Calculated properties

## Al₅Cu₂Ni₃(1 1 0) surface (P4/mmm, #123), 8.3 Å thin film
WC results
WF: 4.58 eV

## CNi₃(101̄0) surface (R3̄c, #167), 5.2 Å thin film
r²SCAN results
WF: 4.86 eV

## MnS₂Zn, (110)-cut slab, ~7 Å slab cut parallel to the {100} planes of the cubic parent structure
r²SCAN results
WF: 3.98 eV

## CaF2-type Al₂Pt(1 1 0) surface, 10.4 Å thin film
optB86b-vdW results
WF: 4.68 eV

## marcasite FeTe₂(0 0 1) surface (Pnnm, #58), 7.7 Å thin film
GGA-PBEsol results
WF: 4.62 eV

## VReSi4 (C2/m), (100) surface, 15.4 Å film
GGA-PBE results
WF: 4.48 eV

## GeGaSbTe4 (R3m), sheet, 2 layers
rVV10 results
remark: doubtful
WF: 5.04 eV

## InBi, (100) film, about 12 Å thick
GGA-PBEsol results
WF: 4.14 eV

## graphite (C) (P63/mmc), sheet, 1 layer
LDA results
WF: 4.49 eV
experiment: C (graphene, P63/mmc): work function 4.6 eV (monolayer)

## C₂TaTi(112̄0) surface (R3̄m, #166), 6.2 Å thin film
GGA-PBEsol results
WF: 4.12 eV

## MoNbO₄, two-dimensional (2D) nanosheet
r²SCAN results
WF: 7.51 eV

## Nb₃Ta(1 1 0) surface (Fm3̄m, #225), 4.6 Å thin film
GGA-PBE results
WF: 4.45 eV

## NiPt(112̄0) surface (R3̄m, #166), 9.4 Å thin film
GGA-PBEsol results
WF: 4.96 eV

## HfN₂Ti(112̄0) surface (P6̄m2, #187), 9.1 Å thin film
GGA-PBEsol results
WF: 3.89 eV

## HfNbN2 (P-3m1), (11-20) surface, 7.5 Å film
r²SCAN results
WF: 4.12 eV

## GeTe, (100)-cut slab, ~12 Å thick, outermost Ge replaced by Sn
GGA-PBEsol results
remark: doubtful
WF: 3.48 eV

## CoGeRuSi(1 0 0) surface (P2₁, #4), 4.6 Å thin film
GGA-PBEsol results
WF: 4.54 eV

## VTiTaC3 (I4mm), (110) surface, 6.5 Å film
GGA-PBEsol results
WF: 3.79 eV

## O₄TiW(1 0 0) surface (I4̄m2, #119), 7.8 Å thin film
r²SCAN results
WF: 3.81 eV

## CNNb₂(112̄0) surface (P3m1, #156), 4.9 Å thin film
GGA-PBE results
WF: 3.95 eV

## Mo₄Ta(1 1 0) surface (I4/m, #87), 14.9 Å thin film
LDA results
WF: 4.13 eV

## L12 Fe₃Pd(1 1 1) surface, 6.4 Å thin film
GGA-PBEsol results
WF: 4.88 eV

## Ti2CN (R-3m), (11-20) surface, 9.1 Å film
GGA-PBEsol results
WF: 3.72 eV

## CoPt, (112̄0)-cut slab, thickness ≈ 8 Å, indexed as {110} in the underlying cubic cell, Fe substituted for the outermost Co
GGA-PBE results
WF: 4.74 eV

## CuMgO₂(0 0 1) surface (I4₁/amd, #141), 4.5 Å thin film
GGA-PBE results
WF: 4.72 eV

## GeSiTa(0001) surface (P3₂12, #153), 6.6 Å thin film
GGA-PBEsol results
WF: 4.30 eV

## LaSbSc(1 0 0) surface (I4/mmm, #139), 4.5 Å thin film
GGA-PBE results
WF: 2.35 eV

## WMoTe4 (Pm), sheet, 1 layer
LDA results
WF: 4.71 eV

## Al₆NiPt₃(112̄0) surface (P3m1, #156), 4.2 Å thin film
GGA-PBEsol results
WF: 4.79 eV

## AlN₃Sc₂(0 0 1) surface (Immm, #71), 4.6 Å thin film
LAK results
WF: 3.30 eV

## NbSSe (R3m, #160), two-dimensional (2D) nanosheet, 1L
GGA-PBE results
remark: doubtful
WF: 5.86 eV

## Heusler AlRu₂Ti(1 1 0) surface (Fm3̄m, #225), 12.8 Å thin film
LDA results
WF: 4.91 eV